crystal  space group  case  experiment  theory  remark  result
KInO2  P-3m1  -  -  r2SCAN  -  effective mass of electrons 0.33 mₑ
As2 La1 Mg2  P-3m1  -  -  AM05  -  lowest q = 0 optical phonon frequency ν_opt (minus sign if imaginary) 118.0 cm⁻¹
Al2 Hf6 Ni1  P-62m  -  -  PBEsol+DMFT  -  maximum PM-phase persistent d-shell moment 0.031 μ_B; maximum instantaneous local moment of a d shell 1.065 μ_B; QP mass enhancement 1.012
Hg3S2Se  Imm2  -  -  r2SCAN  -  lowest q = 0 optical phonon frequency ν_opt (minus sign if imaginary) 19.03 cm⁻¹
CdHg2S2Se  C2  -  -  PET-OMat-S+D3(BJ) (machine-learned potential)  -  lowest q = 0 optical phonon frequency ν_opt (minus sign if imaginary) 34.84 cm⁻¹
Ga5P2Sb3  I-4m2  -  -  PET-MAD-S 1.6 (machine-learned potential)  -  enthalpy of formation -0.28 eV atom⁻¹
bixbyite Ga2O3  -  at 4.5 GPa  Ga2O3 (β, monoclinic, C2/m) at ambient pressure: smallest direct gap 4.76 eV  TASK  -  calculated minimum direct band gap 4.650 eV
Al2 Pt3 Sr1  P6/mmm  -  volume 18.02 Å³/atom (293 K, diffraction)  rev-vdW-DF2  -  volume 18.5 Å³/atom
Ga1 Ge3 Ti2  Amm2  +2.4% biaxial strain in the (001) plane  -  AM05  -  volume 16.1 Å³/atom
ZrTiTe6  Pm  -  -  PET-MAD-S 1.6 (machine-learned potential)  doubtful: it includes the strain energy of another functional's geometry  energy relative to the composition-weighted average of ZrTe3 and TiTe3 in their P21/m forms 5.629 meV atom⁻¹
Br3 Cl1 Na4  Amm2  -  -  r2SCAN  -  D_calc 2.192 g/cm3; average nearest-neighbor distance 2.750 Å; mean Br–neighbor distance (4 nearest neighbors) 2.827 Å; mean Cl–neighbor distance (4 nearest neighbors) 2.700 Å
Ba1 Ni2 P2  I4/mmm  at 3 GPa  -  r2SCAN  -  near-Fermi-level density of states (DOS, window half-width ≈ 0.2 eV) 0.672 states/eV per atom
Al1 Cu2 In1 Te4  I-42m  -  -  r2SCAN  -  lowest q = 0 optical phonon frequency ν_opt (minus sign if imaginary) 52.60 cm⁻¹; directionally averaged lattice thermal conductivity κL at 300 K 8.258 W/(m·K); lattice contribution to the thermal conductivity normal to the c axis at 300 K 8.728 W/(m·K); c-axis component of the lattice thermal conductivity tensor at 300 K 7.316 W/(m·K); average lattice thermal conductivity of the isotopically pure crystal at 300 K 8.390 W/(m·K)
Cu2 Ga2 S1 Se3  C2  -  -  PBEsol  -  compression modulus 74 GPa
Ru3 Zr5  P4/mmm  -1.5% uniaxial strain along [110]  -  r2SCAN  -  near-Fermi-level density of states (DOS, window half-width ≈ 0.2 eV) 0.646 states/eV per atom; strain energy 2.044 meV atom⁻¹; uniaxial stress σ (positive in tension) -2.377 GPa
CaAl2S4  I422  -  CaAl2S4 (Fddd): band gap 4.83 eV (single crystal, 13 K, optical absorption)  WC  -  calculated electronic band gap 3.28 eV
C1 Hf1 Ti1  Pmn21  -  -  HSE03  -  volume 14.7 Å³/atom
Ga3 In1 N3 Sb1  Pm  -  -  r2SCAN  without LO-TO splitting  ω_max(Γ) 719 cm⁻¹
Ac1 As4 K2 La1 Li4  C2/m  +0.5% biaxial strain in the (001) plane  -  r2SCAN  -  calculated electronic band gap 1.32 eV
Rb2Na2MgZn3As4  Fmm2  at 4.5 GPa  -  PBEsol  without LO-TO splitting  ω_max(Γ) 317 cm⁻¹
Al1 N1  F-43m  -0.75% uniaxial strain along [111]  -  PBEsol  -  strain energy 0.802 meV atom⁻¹; uniaxial stress σ (positive in tension) -3.139 GPa
cubic perovskite CsCaCl3  Pm-3m  -  -  PBEsol  -  volume 30.7 Å³/atom
Cd1 Hg1 Mg1 Te4 Zn1  Cm  -3% biaxial strain in the (010) plane, other dimensions held  -  HSE06  -  average nearest-neighbor distance 2.692 Å; d_min(Cd–first shell) 2.765 Å; longest Cd bond length in the first coordination shell 2.782 Å
Cu1 Hg2 In1 Te4  Cm  -  -  r2SCAN+SOC  -  enthalpy of formation -0.27 eV atom⁻¹
Ce3 Li2 Na1 S6  C2/m  -  -  HSE06  -  largest local magnetic moment (spin contribution) 0.981 μ_B; energy relative to the composition-weighted average of NaCeS2 and LiCeS2 in their R-3m forms 7.407 meV atom⁻¹
ZnGa2S2Te2  C2  -  -  HSE06  without LO-TO splitting  ω_max(Γ) 329 cm⁻¹
HfSiO4  I41/amd  +1.5% uniaxial strain along [001], other dimensions held  unstrained HfSiO4 (I41/amd): highest zone-centre phonon 1018 cm⁻¹ (Raman spectroscopy)  HSE06  without LO-TO splitting  ω_max(Γ) 1005 cm⁻¹
kesterite-type Cu2ZnSnS4  -  -4.5% uniaxial strain along [001]  unstrained Cu2ZnSnS4 (I-4): volume 20.02 Å³/atom (293 K, diffraction)  vdW-DF-cx  -  volume 19.9 Å³/atom
Ag3 Fr1 Rb2 Sb2  R-3m  -  -  HSE06  -  cell parameter a 6.570 Å; c-axis lattice parameter 23.25 Å; D_calc 5.507 g/cm3; average nearest-neighbor distance 3.168 Å
As1 Ga2 In2 P3  Cmm2  -  -  PET-OMAD-S (machine-learned potential)  -  compression modulus 67 GPa
Al1 Cu1 Ni2  Pmmm  -  -  PBEsol  without LO-TO splitting  ω_max(Γ) 336 cm⁻¹
fluorite-type SrCl2  Fm-3m  -  -  r2SCAN+D3(BJ)  -  lowest q = 0 optical phonon frequency ν_opt (minus sign if imaginary) 145.7 cm⁻¹